{"compound": "a-InGaZnO₄", "system": "O atom (bonded to 2 In, 1 Ga and 1 Zn; 2.99 Å from the defect) at interstitial H (charge +1; as a hydroxyl; nearest metals Ga at 2.4 Å, Ga at 2.5 Å, Zn at 2.7 Å, Ga at 3.0 Å and Ga at 3.1 Å)", "method": "DFT-r2SCAN", "remark": "not checked against measurements; a learned potential made the glass; without the cell's charged background, about 0.2 eV higher per unit of positive charge; with the core hole its sign may differ", "initial-state O 1s binding-energy shift (relative to its element's mean in the defect-free film) [eV]": 0.17, "initial-state O 1s binding-energy shift (relative to the same atom without the defect) [eV]": 0.10}
{"compound": "Si(111):H with one H per top Si", "system": "etch step H2O2(g) → OH (on its neighbour Si) + OH (on the site's own Si), with the surface's Si-Si (the named bond) parted, which frees SiF3(OH) (the first reaction of H2O2 near the Si-Si back bond of (*Si)SiF3; once the site has reacted with 2 HF), cell area 1.15 nm²", "method": "RPBE//r2SCAN+rVV10", "remark": "not checked against measurements", "adsorption energy before reaction (negative if bound) [eV]": 0.09, "reaction energy (from the separated reactants to the product) [eV]": -4.96}
{"compound": "the gas-phase reaction SnMe(OMe)3 → Sn(OMe)3 + Me", "method": "a collision-limit estimate on ωB97M(2)//PBE0-D3(BJ)", "remark": "not checked against measurements", "log10 of an upper bound on the high-pressure rate constant in s⁻¹ (200 °C)": -13.5, "log10 of an upper bound on the high-pressure rate constant in s⁻¹ (300 °C)": -7.9, "log10 of an upper bound on the high-pressure rate constant in s⁻¹ (400 °C)": -4.0}
{"compound": "the aqueous equilibrium [Cd(H2O)7]²⁺ + C3H2O4²⁻ ⇌ [Cd(C3H2O4)(H2O)6] + H2O", "system": "ligand, in any protonation state: malonate", "method": "PBE0-D3(BJ)/SMD//B3LYP-D4 with no outer waters", "remark": "the same calculation in ωB97M-V/SMD missed its lab check; the method's mean absolute error on like measurements is 8.8 log units", "log10 of the binding constant at 25 °C": 9.4}
{"compound": "monoclinic HfO₂", "space_group": "P2₁/c", "system": "Pd at the Hf position, overall spin moment 1 μB when the defect charge is -3, 0 μB when it is -4", "method": "DD-r2SCAN", "remark": "it has rearranged away from the named sites; a lower electronic state was found; the host also self-traps holes; such values missed their lab check", "vertical emission energy if radiative (hole capture at charge -4) [eV]": 3.38}
{"compound": "electron-impact ion-pair formation from gas-phase Al(OH) giving Al⁺ + OH⁻", "method": "r2SCAN-D4//ωB97X-D3(BJ)", "remark": "not checked against measurements", "thermochemical threshold energy at 0 K [eV]": 10.00}
{"compound": "α-Al2O3", "space_group": "R-3c", "system": "Y on Al's site next to interstitial H, charge +1, C1 symmetry, atom: the defect's H, with 1 O as neighbours", "method": "DFT-r2SCAN", "distance H···O (to the nearest acceptor that the O-H faces) [Å]": 1.73, "distance O···O (to the nearest acceptor that the O-H faces) [Å]": 2.56, "angle O-H···O (to the nearest acceptor that the O-H faces) [degrees]": 139}
{"compound": "LiRuGa₂", "space_group": "Fm3̄m", "method": "RPBE", "lattice constant a [Å]": 6.116, "measured": "a = 6.077 Å (diffraction)"}